{"compound": "GaAlAs2", "space_group": "Pmc21", "method": "r2SCAN", "volume [Å³ per atom]": 23}
{"compound": "fluorite ThO2", "system": "shear strain of +5.4% between the [001] and [110] directions", "method": "HSEsol", "calculated smallest direct gap [eV]": 6.131, "expt.": "unstrained ThO2 (fluorite (cubic), Fm-3m): band gap = 5.4 eV (single crystal, spectroscopic ellipsometry)"}
{"compound": "orthorhombic BiSeI", "space_group": "Pnma", "system": "under uniaxial strain of -0.8% in the [010] direction", "method": "PBE+D3(BJ)", "volume [Å³ per atom]": 32, "expt.": "unstrained BiSeI (Pnma): volume = 32.34 Å³/atom (293 K, diffraction)"}
{"compound": "GeHf2O6", "space_group": "C222", "system": "-1% biaxial strain in the (100) plane", "method": "HSE06", "calculated smallest direct gap [eV]": 6.004}
{"compound": "Mg5HgSTe5", "space_group": "Cm", "method": "PET-OMat-S (machine-learned potential)", "remark": "without LO-TO splitting", "top optical phonon [cm⁻¹]": 296}
{"compound": "half-Heusler HfNiSn", "space_group": "F-43m", "method": "PBEsol", "energy of formation [eV per atom]": -0.7}
{"compound": "GaN", "system": "-0.5% biaxial strain parallel to (0001)", "method": "PET-OMAD-S (machine-learned potential)", "energy relative to the unstrained cell [meV/atom]": 0.762, "mean in-plane stress, positive in tension [GPa]": -2.156}
{"compound": "monoclinic Cd4HgSe5", "space_group": "Cm", "method": "PBEsol", "volume [Å³ per atom]": 28}
{"compound": "trigonal TiSn2S3Se3", "space_group": "P3m1", "system": "under biaxial strain of +2.4% in the (0001) plane, other dimensions fixed", "method": "PET-OMat-S+D3(BJ) (machine-learned potential)", "energy relative to the unstrained cell [meV/atom]": 12.27, "mean in-plane stress, positive in tension [GPa]": 3.370}
{"compound": "NbSe2", "system": "nanosheet, uniaxial strain of +2% parallel to the shortest primitive vector", "method": "r2SCAN", "density of states within about 0.2 eV of the Fermi level [states/eV per atom]": 0.672, "energy relative to the unstrained cell [meV/atom]": 2.911, "uniaxial stress, positive in tension [N/m]": 1.473}
{"compound": "TaC", "space_group": "P63/mmc", "method": "r2SCAN", "density of states within about 0.2 eV of the Fermi level [states/eV per atom]": 0.404, "mean Fermi velocity [10⁵ m/s]": 6.598}
{"compound": "monoclinic Mn2Cu3", "space_group": "C2/m", "system": "under biaxial strain of +3% in the (001) plane, other dimensions fixed", "method": "PBEsol", "net moment [μB per atom]": 1.4}
{"compound": "In2Ga3AlP6", "space_group": "P3m1", "method": "SevenNet-0+D3(BJ) (machine-learned potential)", "remark": "without LO-TO splitting", "top optical phonon [cm⁻¹]": 400}
{"compound": "monoclinic W2MoSi6", "space_group": "C2/m", "system": "-0.75% biaxial strain parallel to (001)", "method": "PBEsol", "lattice constant a [Å]": 8.392, "lattice constant b [Å]": 3.181, "lattice constant c [Å]": 9.629, "density [g/cm³]": 8.814, "mean distance to the nearest neighbour [Å]": 2.579, "shortest distance from Mo to its first shell of neighbours [Å]": 2.591}
{"compound": "SrSnNbTiO6", "space_group": "F-43m", "method": "WC", "density of states within about 0.2 eV of the Fermi level [states/eV per atom]": 0.260}
{"compound": "tetragonal KEuHfNbO6", "space_group": "P4/nmm", "method": "SevenNet-0 (machine-learned potential)", "highest zone-centre vibration of the computed cell [cm⁻¹]": 845.0, "energy relative to the F-43m order [meV/atom]": 11.60}
{"compound": "tetragonal Pb2NbTiO6", "space_group": "P4/mmm", "method": "LDA", "lattice constant a [Å]": 3.955, "lattice constant c [Å]": 7.902, "density [g/cm³]": 8.749, "mean distance to the nearest neighbour [Å]": 2.113, "shortest distance from Ti to its first shell of neighbours [Å]": 1.954, "longest distance from Ti to its first shell of neighbours [Å]": 1.977}
{"compound": "3R-CuInO2", "system": "under biaxial strain of +1% in the (10-10) plane, other dimensions fixed", "method": "PBEsol", "remark": "without LO-TO splitting", "top optical phonon [cm⁻¹]": 631, "expt.": "unstrained CuInO2 (3-layer polytype, R-3m): highest zone-centre phonon = 678 cm⁻¹ (powder, Raman)"}
{"compound": "hexagonal ReVS4", "space_group": "P-6m2", "method": "PBE+D3(BJ)", "density of states within about 0.2 eV of the Fermi level [states/eV per atom]": 0.896}
{"compound": "trigonal TiNb3Al2C2", "space_group": "P-3m1", "method": "optB88-vdW", "density of states within about 0.4 eV of the Fermi level [states/eV per atom]": 0.378}
{"compound": "monoclinic Zn2HfSnO6", "space_group": "P2_1/c", "system": "-3% biaxial strain parallel to (010)", "method": "PBEsol", "mean electron mass [electron masses]": 0.27}
{"compound": "CuAu-ordered InGaSb2", "system": "+2% biaxial strain parallel to (001)", "method": "RPBE", "volume [Å³ per atom]": 35}
{"compound": "orthorhombic Pb2ZrTiO6", "space_group": "Pmm2", "method": "PBEsol", "lattice constant a [Å]": 4.012, "lattice constant b [Å]": 7.940, "lattice constant c [Å]": 4.264, "density [g/cm³]": 7.939, "mean distance to the nearest neighbour [Å]": 2.036, "shortest distance from Zr to its first shell of neighbours [Å]": 1.969}
{"compound": "orthorhombic Fe2NiB3", "space_group": "Cmcm", "system": "-3% biaxial strain parallel to (001)", "method": "PBE", "longest distance from B to its first shell of neighbours [Å]": 2.176, "strain normal to the (001) plane [%]": 3.217}
{"compound": "cubic Cu2AuIn", "space_group": "F-43m", "method": "PBE", "density of states within about 0.2 eV of the Fermi level [states/eV per atom]": 0.264, "mean Fermi velocity [10⁵ m/s]": 12.85}
{"compound": "CsLaNi4As4", "space_group": "C2/m", "method": "LDA", "energy of formation [eV per atom]": -0.5}
{"compound": "orthorhombic CGeSi", "space_group": "Imma", "method": "GFN1-xTB (tight binding)", "volume [Å³ per atom]": 16}
{"compound": "rhombohedral Zr3Si3N8", "space_group": "R3", "method": "LDA", "volume [Å³ per atom]": 11}
{"compound": "orthorhombic ZrP5", "space_group": "Cmcm", "method": "LDA", "energy of formation [eV per atom]": -0.5}
{"compound": "ZrTi3O8", "space_group": "P2", "system": "at 5 GPa", "method": "rigid-ion Morse (force field)", "volume [Å³ per atom]": 11}
{"compound": "tetragonal KCo4F13", "space_group": "I-4", "method": "r2SCAN", "net moment [μB per atom]": 0.0}
{"compound": "GeSb2Te4", "system": "sheet", "method": "r²SCAN+rVV10", "remark": "doubtful", "ionization potential [eV]": 4.7}